formula & space group & system & experimental value & functional & result \\
\hline
Na3MoO4Cl & P4/nmm & - & - & RPBE & formation energy -1.97 eV per atom \\
Cr3Si-type GeV$_{3}$ & - & - & formation enthalpy = -0.3659 eV/atom (cubic, 298 K) & SCAN & formation energy -0.42 eV per atom \\
AlCTa$_{2}$ MAX phase & - & - & - & PBE0 & formation energy -0.67 eV per atom \\
NaSb & P21/c & on the r2SCAN+rVV10 structure & band gap = 0.8 eV (monoclinic, approximate) & r2SCAN0 & calculated energy band gap 1.71 eV \\
CoF$_{2}$ & No. 136 & - & formation enthalpy = -159 kcal/mol (single crystal, 298 K) & optB88-vdW & formation energy -1.91 eV per atom \\
CSnZr$_{2}$ MAX phase & No. 194 & - & - & r2SCAN+D3 & bulk modulus B 142 GPa \\
spinel ZnGa2O4 & Fd-3m & on the r2SCAN structure & - & PBE0 & calculated smallest valence-to-conduction band separation at the same k-point 5.32 eV \\
C & No. 227 & - & electronic permittivity = 5.85 (diamond, square of refractive index) & BLYP & optical permittivity ε$_{opt}$ 5.77 \\
Ruddlesden-Popper Ba$_{2}$S$_{4}$Zr & - & - & - & DFT (LDA) & formation energy -2.02 eV per atom \\
gadolinium orthoferrite (GdFeO3) & - & - & - & r2SCAN+U & Gd spin moment 6.86 μ_B; Fe spin moment 3.93 μ_B \\
orthorhombic B$_{2}$Os & - & - & volume = 9.14 Å³/atom (diffraction) & B3LYP & average volume per atom 9.3 Å³ per atom \\
LiZnN & F-43m & - & a = 4.9 Å & PBE+D3 & a 4.847 Å \\
FeGe$_{3}$K$_{2}$Se$_{8}$ & No. 4 & - & - & MS2 & a 7.445 Å; b-axis lattice constant 12.651 Å; lattice constant c 17.607 Å; unit-cell angle β 97.01 degrees \\
chalcopyrite AgFeSe$_{2}$ & - & - & - & MS2 & a 5.875 Å; lattice constant c 10.885 Å \\
Ga$_{5}$O$_{12}$Y$_{3}$ & No. 230 & using the r²SCAN-relaxed structure & optical gap = 5.93 eV (8 K, host exciton peak) & r2SCAN with independent particles and HSE06's gap, where absorption reaches 1 per μm & calculated optical gap 5.36 eV \\
beta-CdP$_{2}$ & - & - & a = 5.277, c = 19.753 Å & r2SCAN+rVV10 & a 5.290 Å; lattice constant c 19.788 Å \\